{"formula": "Ti₄NbN₄", "sg": "I4/m, #87", "xc": "HSE06 hybrid DFT", "density of states within about 0.2 eV of the Fermi energy [states/eV per atom]": 0.320, "G_VRH [GPa]": 163.0, "E_VRH [GPa]": 409.3, "elastic stiffness coefficient c11 [GPa]": 539.4, "elastic stiffness coefficient c12 [GPa]": 181.6, "elastic stiffness coefficient c13 [GPa]": 144.6}
{"formula": "LuRh₂Ni", "sg": "P4/mmm, #123", "xc": "PET-OMat-S (machine-learned potential)", "remark": "without LO-TO splitting", "highest-frequency Γ mode without LO–TO splitting [1/cm]": 194}
{"formula": "Ag₈Si", "sg": "I4/mmm, #139", "xc": "MACE-MPA-0 (machine-learned potential)", "G_VRH [GPa]": 21.55, "E_VRH [GPa]": 59.45, "elastic stiffness coefficient c11 [GPa]": 119.0, "elastic stiffness coefficient c12 [GPa]": 50.07, "elastic stiffness coefficient c13 [GPa]": 75.81, "elastic stiffness coefficient c33 [GPa]": 96.89}
{"formula": "LaSiNbO₆", "sg": "P3̄1c, #163", "xc": "TM", "formation energy [eV/atom]": -3.0}
{"formula": "Ta₂Zn₃Al₃", "sg": "Pmmm, #47", "xc": "DFT (PBEsol)", "density of states within about 0.2 eV of the Fermi energy [states/eV per atom]": 0.330}
{"formula": "Fe₉Al₂Ga", "sg": "P3̄m1, #164", "xc": "MACE-MPA-0 (machine-learned potential)", "formation energy [eV/atom]": -0.1}
{"formula": "Mn₂Pd₃Ni", "sg": "C2/m, #12", "case": "uniaxial strain ε = -1.6% along [010]", "xc": "optPBE-vdW", "magnetic moment [μB per atom]": 1.5}
{"formula": "Ir₅Ag", "sg": "P4/mmm, #123", "case": "lattice fixed to that of Ir₅Cu", "xc": "r2SCAN meta-GGA", "bulk modulus B [GPa]": 404}
{"formula": "Pb₂MgMoO₆", "sg": "C2/m, #12", "xc": "DFT (PBEsol)", "lowest photon energy hν with α ≥ 10 μm⁻¹ [eV]": 2.207, "reflectivity at 589 nm [%]": 32.83, "589 nm refractive index": 3.665, "193 nm refractive index": 2.112, "extinction coefficient k at 193 nm": 1.589}
{"formula": "alpha-Al₄SiC₄", "xc": "HSE06 hybrid DFT", "theoretical band-gap energy [eV]": 2.0, "measured": "band gap = 2.5 eV (hexagonal wurtzite-type Al4SiC4, phase modulated spectroscopic ellipsometry)"}
{"formula": "RhPd₃", "sg": "Pmmm, #47", "xc": "r2SCAN meta-GGA", "remark": "doubtful", "magnetic moment [μB per atom]": 0.7}
{"formula": "ordered Ca₂AsCl₀.₅I₀.₅", "sg": "R3̄m, #166", "xc": "PET-OMat-S+D3(BJ) (machine-learned potential)", "elastic stiffness coefficient c44 [GPa]": 21.64, "ν (Hill average)": 0.243, "speed of sound (longitudinal, polycrystalline) [km/s]": 4.279, "aggregate shear-wave velocity VS [km/s]": 2.491, "ΘD (elastic) [K]": 271.9}
{"formula": "Mo2WCo3AlGe2", "sg": "Pm", "xc": "PET-OMat-S (machine-learned potential)", "formation energy [eV/atom]": 0.0}
{"formula": "ordered Cs₀.₅K₀.₅CaP", "sg": "P4mm, #99", "xc": "LDA+SOC", "remark": "without LO-TO splitting", "highest-frequency Γ mode without LO–TO splitting [1/cm]": 258}
{"formula": "GeSc₂Te₄", "sg": "I4̄m2, #119", "xc": "DFT (PBEsol)", "atomic volume [A^3/atom]": 28}
{"formula": "Nb₃Al₂", "sg": "P4/mbm, #127", "case": "under 10 GPa pressure", "xc": "r2SCAN meta-GGA", "cell length a [Å]": 6.876, "lattice parameter c [Å]": 3.422, "density [g/cm³]": 6.830, "avg. NN distance rNN [Å]": 2.555}